Computed values

CsCl-type MnPd, (001) plane strained biaxially by -1.2% by PET-OMat-S (machine-learned potential) (remark: not the ground state) -> volume 15.2 Å³/atom [experiment: unstrained MnPd (Pm-3m): volume 15.63 Å³/atom (diffraction)]
MnFeCo3Ni3 (space group Cccm), -1% biaxial strain in the (001) plane by MEAM (force field) -> volume 11.2 Å³/atom
AgIr$_{2}$PtW$_{4}$ (space group #25) by PBEsol -> volume 15.0 Å³/atom
BiO$_{6}$Pb$_{2}$Ta (space group #12) by MACE-MPA-0 (machine-learned potential) -> volume 15.5 Å³/atom
ZrVNi2Ge4 (space group P4mm) by PBEsol -> volume 14.6 Å³/atom
Co$_{2}$Ge$_{2}$Y (space group #139) by PBEsol -> volume 15.2 Å³/atom
Se$_{3}$TeZr$_{2}$ (space group #12), +0.5% [010] uniaxial strain by r2SCAN+D3(BJ) -> volume 27.2 Å³/atom
NaMnO2 (space group P2/c), +1.5% uniaxial strain along [001] by PBEsol -> volume 10.7 Å³/atom [experiment: unstrained NaMnO2 (C2/m): volume 10.70 Å³/atom (diffraction)]
C$_{2}$Sc$_{3}$ (space group #164) by PET-MAD-S 1.6 (machine-learned potential) (remark: doubtful: it relaxed to a cell whose proportions differ from the given one's by over 8%) -> volume 15.5 Å³/atom
Al$_{12}$CoPt$_{3}$ (space group #123), (001) plane strained biaxially by -1.5% by PBEsol -> volume 14.1 Å³/atom
montroydite (mercuric oxide), (010) plane strained biaxially by -1.6% by LDA (remark: doubtful: it relaxed to a cell whose proportions differ from the given one's by over 8%) -> volume 14.0 Å³/atom [experiment: unstrained HgO (Pnma): volume 16.07 Å³/atom (diffraction)]
NbSbTi (space group #107) by MS0 -> volume 18.4 Å³/atom
Hg$_{3}$S$_{2}$Te$_{3}$Zn$_{2}$ (space group #44) by PET-OMat-S (machine-learned potential) -> volume 29.6 Å³/atom
CN$_{4}$Si$_{2}$ (space group #41), (010) plane strained biaxially by -1.5% by PET-OMat-S (machine-learned potential) -> volume 13.2 Å³/atom
In$_{3}$Ir$_{2}$RuSc$_{3}$ (space group #189) by r²SCAN -> volume 18.7 Å³/atom
rhombohedral Al4C3 (space group R-3m) by PBEsol -> volume 11.5 Å³/atom [experiment: volume 11.42 Å³/atom (diffraction)]
Se$_{2}$Te$_{2}$TiZr (space group #164) by rev-vdW-DF2 -> volume 25.7 Å³/atom
GaInMgO$_{6}$Zn$_{2}$ (space group #6), (001) plane strained biaxially by +1.5% by PET-OMat-S (machine-learned potential) -> volume 12.6 Å³/atom
B$_{2}$S$_{4}$Sr (space group #148) by PET-MAD-S 1.6 (machine-learned potential) -> volume 22.8 Å³/atom [experiment: volume 21.93 Å³/atom (diffraction)]
ordered PbS<sub>0.25</sub>Se<sub>0.25</sub>Te<sub>0.5</sub> (space group P4/mmm, #123) by PET-OMAD-S (machine-learned potential) -> volume 30.5 Å³/atom
C15 Ir$_{2}$Sc (space group #227) by r²SCAN -> volume 16.7 Å³/atom [experiment: volume 16.53 Å³/atom (diffraction)]
CdHg$_{3}$S$_{4}$ (space group #160), +1.6% [1-100] uniaxial strain by PET-OMAD-S+D3(BJ) (machine-learned potential) -> volume 24.5 Å³/atom
Cu$_{2}$Pd$_{4}$SiY (space group #166), (0001) plane strained biaxially by -1.5% by HSE06 -> volume 15.1 Å³/atom
antimony (Sb) (space group #123) by PBEsol -> volume 28.7 Å³/atom [experiment: Sb (R-3m): volume 30.20 Å³/atom (diffraction)]
Ge$_{5}$STe$_{4}$ (space group #166) by PBEsol -> volume 24.3 Å³/atom
Co$_{8}$Fe$_{2}$NbW (space group #115) by MACE-MPA-0 (machine-learned potential) -> volume 12.1 Å³/atom
BiOF (space group R-3m), at 3 GPa by r²SCAN -> volume 15.0 Å³/atom [experiment: BiOF (P4/nmm) at ambient pressure: volume 14.57 Å³/atom (diffraction)]
Pb2Zn3STe4 (space group R3m) by PBEsol -> volume 31.5 Å³/atom
AsBi$_{3}$Sb$_{2}$Y$_{6}$ (space group #5), +1.5% [100] uniaxial strain by PET-OMAD-S (machine-learned potential) -> volume 28.7 Å³/atom
Co$_{2}$SnTi (space group #123) by r²SCAN -> volume 14.3 Å³/atom [experiment: Co2SnTi (Fm-3m): volume 13.91 Å³/atom (diffraction)]
Ge$_{2}$Si$_{7}$Sn$_{5}$ (space group #160), at 4 gigapascals by GFN1-xTB (tight binding) -> volume 24.6 Å³/atom
Ge$_{11}$Pb (space group #21) by PBEsol -> volume 24.2 Å³/atom